| compound | symmetry | case | experiment | functional | remark | volume [Å³ per atom] |
|---|---|---|---|---|---|---|
| In2H2O2SeS | Pm | - | - | SevenNet-0 (machine-learned potential) | - | 17.0 |
| Na2CdSnSe2S2 | C2 | - | - | r²SCAN | - | 28.5 |
| Ti2CuAg3 | P-6m2 | - | - | r²SCAN | - | 16.0 |
| kesterite Li2CuPS4 | - | - | - | GGA-PBEsol | - | 18.2 |
| MnIr | Pmma | - | MnIr (P4/mmm): volume 13.53 Å³/atom (diffraction) | r²SCAN | - | 13.7 |
| ordered Si0.5Ge0.5 | I2_12_12_1 | - | - | GGA-PBEsol | - | 21.3 |
| ordered PbZnSe1.5Te0.5 | R3m | - | - | GGA-PBEsol | - | 30.6 |
| SnSi6C | P-42m | +2.4% equibiaxial strain in (001) | - | GGA-PBEsol | - | 18.8 |
| In2GaAlP2As2 | Cm | - | - | GGA-PBEsol | - | 24.0 |
| ordered Cd0.75Zn0.25S0.25Te0.75 | P3m1 | - | - | r2SCAN+SOC | - | 31.0 |
| Cs4RbCuO2Se | P4/mmm | - | - | MACE-MPA-0 (machine-learned potential) | - | 36.1 |
| ordered Sr0.5Ca0.5S | P4/mmm | +1.5% equibiaxial strain in (001) | - | r²SCAN | - | 26.2 |
| Zr3MoRu2Si3 | Amm2 | - | - | r²SCAN | - | 16.1 |
| ZnAl2S4 | P-42m | - | ZnAl2S4 (Fd-3m): volume 17.88 Å³/atom (diffraction) | GGA-PBEsol | - | 20.1 |
| Zn3Al | P-6m2 | - | - | MACE-MPA-0 (machine-learned potential) | - | 15.7 |
| Ti3Pt3Ge2Si | I-4m2 | - | - | r²SCAN | - | 17.3 |
| Pb3ZnSTe3 | R3m | - | - | PBE0 | doubtful: this method may have relaxed the cell to another structure than the given one | 30.8 |
| SrZn2In | F-43m | - | - | PET-OMAD-S (machine-learned potential) | - | 22.2 |
| CsSbTe2 | R3m | - | - | OFR2 | - | 38.3 |
| ordered In0.5Al0.5N | R-3m | at 10 GPa | - | r²SCAN | - | 10.0 |
| CuNiGe3O8 | Cm | - | - | r²SCAN | - | 10.2 |
| WCoPt | Imm2 | - | - | PET-OMat-S (machine-learned potential) | - | 14.0 |
| CdSbP | C2 | - | - | r²SCAN | - | 26.9 |
| MgHgZnSe3 | P3m1 | -2% equibiaxial strain in (11-20) | - | GGA-PBEsol | - | 25.2 |